First-principles data

LiBe2SnGe [P4/nmm, No. 129] | r2SCAN meta-GGA (remark: doubtful) | density of states within about 0.2 eV of the Fermi level 0.159 states/eV per atom
InGaAlP3 [P3m1, No. 156] | GGA-PBEsol | hole mass (harmonic mean over directions) 0.248 m_e | shear modulus (Hill average) 41.63 GPa | Young's modulus (Hill average) 106.0 GPa | elastic constant C11 140.6 GPa | elastic constant C12 49.68 GPa
ordered AlAs0.5Sb0.5 [R3m, No. 160], +4.5% shear strain between [1-100] and [0001] | HSE06@PBE | calculated smallest direct gap 0.929 eV
WZrS2Te2 [P-6m2, No. 187] | LDA (VWN) | density of states within about 0.2 eV of the Fermi level 0.593 states/eV per atom
CsYHgSe3 [Cmcm, No. 63], +2% biaxial strain in the (001) plane | PET-OMat-S (machine-learned potential) | volume 34.0 Å³/atom; vs experiment: unstrained CsYHgSe3 (Cmcm): volume = 30.65 Å³/atom (153 K, diffraction)
CdMn3Te4 [R3m, No. 160], +1.6% biaxial strain in the (0001) plane | SevenNet-0 (machine-learned potential) | volume 33.7 Å³/atom
HfVO4 [Cmmm, No. 65], -1.5% uniaxial strain along [001], other dimensions held | GGA-PBE | density of states within about 0.2 eV of the Fermi level 0.547 states/eV per atom | spin polarisation near the Fermi level 100 % | largest spin moment on one atom 1.024 μB | energy relative to the unstrained cell 3.795 meV/atom | uniaxial stress, positive in tension -6.474 GPa
Fe7Co [Im-3m, No. 229], -1% uniaxial strain along [110] | MEAM (force field) | volume 11.6 Å³/atom
Pb2TiSnO6 [Fm-3m, No. 225], +1% uniaxial strain along [001] | TPSS | calculated smallest direct gap 2.501 eV
ZrPtGe [F-43m, No. 216] | DFT-LDA (remark: without LO-TO splitting) | top optical phonon 218 cm-1
TiBiSc2O6 [R3, No. 146] | GGA-PBEsol | energy of formation -2.83 eV/atom
SnPtS4 [P-3m1] | HSEsol | calculated band gap 1.18 eV
ordered Ba0.5Ca0.5MnO3 [P4/mmm, No. 123] | DFT-LDA (remark: not the ground state) | volume 10.7 Å³/atom
Zn3InAlO6 [R3m], -1% biaxial strain in the (0001) plane | GGA-PBE | volume 11.8 Å³/atom
LaPbAlTiO6 [F-43m, No. 216], +2% uniaxial strain along [001] | GGA-PBEsol | volume 11.5 Å³/atom
LaGdO3 [P3m1, No. 156] | MACE-MPA-0 (machine-learned potential) | energy of formation -3.58 eV/atom